Computed values

r²SCAN predicts that the (001) surface of Y3HfRh4 (P4/mmm) (ending in Y over Rh) has an electron work function of 3.79 eV.

r²SCAN predicts that the (101) face of Ca2MgPt2 (Immm) (Mg-terminated, with Ca beneath) has an electron work function of 3.31 eV.

r²SCAN predicts that the (010) face of La3Pd4Ge4 (Immm) (La3Pd4Ge4-terminated, with La3Pd4Ge4 beneath) has an electron work function of 3.71 eV.

r²SCAN predicts that the (10-11) face of BaSn2 (P-3m1) (Sn-terminated, with Ba beneath) has an electron work function of 3.40 eV.

r²SCAN gives the (011) face of Y4Ni3Cu (Pmm2) (Y-terminated, with Cu beneath) an electron work function of 3.43 eV.

r²SCAN gives the (110) face of Cu2MnAlSe4 (I-4) (CuAlSe2-terminated, with CuMnSe2 beneath) an electron work function of 5.55 eV.

r²SCAN gives the (11-21) face of NbMnGe (P-62m) (MnGe-terminated, with Nb beneath) an electron work function of 4.36 eV.

r²SCAN predicts that the (001) surface of Pt3Ga (I4/mcm) (ending in half a plane of Pt over PtGa) has an electron work function of 4.98 eV.

r2SCAN+rVV10 gives the (100) face of PuSbTe (P4/nmm) (PuSbTe-terminated, with PuSbTe beneath) an electron work function of 4.23 eV.

r²SCAN gives the (111) surface of Sc2Ni (Fd-3m) (ending in half a plane of Sc over 3 Sc) an electron work function of 2.84 eV.

r²SCAN gives the (110) surface of Ca5Mg4Rh4 (I4/m) (ending in Ca over Ca and Rh) an electron work function of 2.56 eV.

r²SCAN predicts that the (02-21) face of FeGa (R-3m) (terminated by 2 Ga, with 2 Fe and Fe beneath) has an electron work function of 4.39 eV.

r²SCAN predicts that the (110) face of Pr5Ni6In11 (Cmmm) (terminated by half a plane of In, with Pr and Ni beneath) has an electron work function of 3.39 eV.

Measurements on the (110) surface of Cu (Fm-3m) find a work function of 4.48 eV (single crystal, (110) face, photoelectric yield). r²SCAN gives the (110) face of Cu (Cu-terminated, with Cu beneath) an electron work function of 4.45 eV.

r²SCAN predicts that the (100) face of L12 LuAl3 (Pm-3m) (LuAl-terminated, with 2 Al beneath) has an electron work function of 3.45 eV.

r²SCAN gives the (110) face of C15 ZrW2 (terminated by half a plane of W, with ZrW beneath) an electron work function of 3.91 eV.